| Compound | Space group | System | Method | Remark | Result | lab value |
|---|---|---|---|---|---|---|
| Pt3Ag5 | R-3m | neutral H interstitial, 32-atom cell | r²SCAN+D3(BJ)-ATM+SOC | - | density of electronic states g(E) within roughly 0.4 eV on either side of the Fermi level 0.377 states/eV per atom | - |
| monoclinic Y6BS5 | C2/m, No. 12 | neutral vacancy on the S sublattice (site 1 of 3), 36-atom host supercell | HSE03 | - | density of electronic states g(E) within roughly 0.4 eV on either side of the Fermi level 0.297 states/eV per atom | - |
| LaAgGa2 | Cmcm | - | PET-OMat-S (machine-learned potential) | - | volume per atom 21.8 Å³ per atom | - |
| tetragonal CdBeGe2As4 | I-4, No. 82 | substitutional Al impurity at the Cd site, 1 in every 5 substituted | PBEsol+D3(BJ) | doubtful: it includes the strain energy of another functional's geometry | substitution energy E_sub -0.25 eV | - |
| tetragonal Al4ZnNi2Hf | I4/mmm, No. 139 | substitutional Ti impurity at the Hf site, 1 in every 4 substituted | r²SCAN | - | cell length a 3.958 Å; lattice constant c 14.34 Å; doped-site bond distance d_avg, averaged over the 12 nearest neighbours 2.822 Å; relative change in volume per atom -1.128 % | - |
| A15 Nb3Pt | Pm-3n | Ru substituting for Pt, 25% Ru | LAK | - | density of electronic states g(E) within roughly 0.4 eV on either side of the Fermi level 0.869 states/eV per atom | - |
| orthorhombic Pt2Pd2Zr3As4 | Fmm2, No. 42 | - | PET-MAD-S 1.6 (machine-learned potential) | - | largest normal-mode wavenumber at the simulation cell's Brillouin-zone center 236.6 cm^-1; mixing enthalpy with respect to I-42m Zr3Pt4As4 and I-42m Zr3Pd4As4 5.622 meV per atom | - |
| PdRhO2 delafossite | - | - | HISS | - | calculated VBM–CBM gap 0.00 eV | band gap 0 eV (metallic, no gap) |
| Ga2Al3PSb2As2 | C2 | - | MACE-MPA-0 (machine-learned potential) | - | speed of sound (longitudinal, polycrystalline) 4.968 km/s; polycrystalline shear wave velocity 2.701 km/s; θD from the mean sound velocity 306.1 K | - |
| Ba2MnO4 | I4/mmm | Cs substituting for Ba, 1 in 10 | r²SCAN | not the ground state | density of electronic states g(E) within roughly 0.4 eV on either side of the Fermi level 0.410 states/eV per atom; spin polarization near the Fermi level 43.23 %; M_tot per cell 14.02 μB; maximum site-projected spin moment 2.552 μB | - |
| α-copper indium diselenide | - | - | r²SCAN | - | elastic constant C44 33.35 GPa; Poisson's ratio (Voigt–Reuss–Hill average) 0.331; speed of sound (longitudinal, polycrystalline) 4.038 km/s; polycrystalline shear wave velocity 2.029 km/s; θD from the mean sound velocity 233.1 K | Poisson's ratio 0.35 (polycrystal, 295 K, from pulse-echo speeds of sound), longitudinal speed of sound 4.143 km/s (polycrystal, 295 K, ultrasonic pulse-echo), transverse speed of sound 2.1 km/s (diamond-like, literature experiment), Debye temperature 222 K (calorimetric, low-temperature heat capacity) |
| tetragonal ordered Sr0.5Ca0.5Bi3 | P4/mmm, No. 123 | neutral Bi antisite on the Ca site, 32-atom supercell, elemental reference states | r²SCAN+SOC | - | formation energy E_f 3.01 eV | - |
| tetragonal NiIrBaSi2 | I-4m2, No. 119 | - | r²SCAN | - | cell length a 3.964 Å; lattice constant c 12.84 Å | - |
| cubic CdNaAs | F-43m, No. 216 | - | GGA-PBEsol | without LO-TO splitting | highest phonon wavenumber at q = 0 (without LO–TO splitting) 206 cm^-1 | - |
| MgLaCu2Ga2 | C2/m | - | r²SCAN | - | cell length a 7.398 Å; unit-cell parameter b 4.271 Å; lattice constant c 7.152 Å | - |
| (11-20) rhombohedral GaInAg2Ca4 surface | R-3m, No. 166 | 10.4 Å slab | r²SCAN | - | vacuum work function 3.16 eV | - |
| AgInSn | R3m | - | HSE | doubtful: it includes the strain energy of another functional's geometry | formation energy 0.10 eV atom⁻¹ | - |
| (100) orthorhombic Cu2SiSe3 surface | Cmc21, No. 36 | 5.7 Å slab | vdW-DF3-opt1 | - | CBM depth below vacuum 4.00 eV | - |
| (010) monoclinic Ni6CoFe3 surface | P21/m, No. 11 | 4.0 Å slab | HSE | - | density of electronic states g(E) within roughly 0.2 eV on either side of the Fermi level 0.270 states/eV per atom; spin polarization near the Fermi level -27.82 %; maximum site-projected spin moment 3.449 μB | - |
| (001) orthorhombic VTiGe surface | Pnma, No. 62 | 16.0 Å slab | LDA | doubtful: it includes the strain energy of another functional's geometry | surface formation energy 2.65 J/m2 | - |
| monoclinic Hg3Zn2Se2Te3 | Cm, No. 8 | - | r²SCAN | - | ρ 7.042 g/cm^3; average nearest-neighbour interatomic distance 2.610 Å; cell length a 22.85 Å; unit-cell parameter b 4.380 Å; lattice constant c 6.231 Å; lattice angle β of the conventional cell 105.7 deg | - |
| Au (gold) | - | (11-20) surface plane, 10.3 Å slab | GGA-PBEsol | - | density of electronic states g(E) within roughly 0.2 eV on either side of the Fermi level 0.330 states/eV per atom | - |
| Ti4Ni5Ag3Al4 | P-43m | - | r²SCAN | - | volume per atom 14.0 Å³ per atom | - |
| Sc2CuGa2 | P4/mbm | neutral Sc-on-Ga antisite, 30-atom cell, from the pure elements | HSE | doubtful: it includes the strain energy of another functional's geometry | formation energy E_f 1.87 eV | - |